Computed values

Crystal, Space group, System, Theory, Remark, Result, lab value
ordered Mg0.5Cd0.5S, P3m1, "Va_Mg^{0} center, 36-atom cell", DFT-PBEsol, -, computed largest spacing between adjacent energy levels near the Fermi level 1.867 eV; computed E_gap (HOMO-LUMO) 0.000 eV, -
ScInN2, P3m1, "C substituting for N (site 4 of 6), 1 in 18", DFT-r2SCAN, doubtful, computed largest spacing between adjacent energy levels near the Fermi level 1.303 eV, -
YSi2NbO8, I-4m2, -, DFT-HSE06, -, computed largest spacing between adjacent energy levels near the Fermi level 4.082 eV; computed E_gap (HOMO-LUMO) 4.082 eV, -
SnSSe, Cm, "Br_Se center (site 4 of 4), 1 in 8", PBEsol+D3, -, computed largest spacing between adjacent energy levels near the Fermi level 0.519 eV; computed E_gap (HOMO-LUMO) 0.000 eV, "SnSSe (alloy, P-3m1): band gap 1.59 eV (nanostructure, diffuse reflectance)"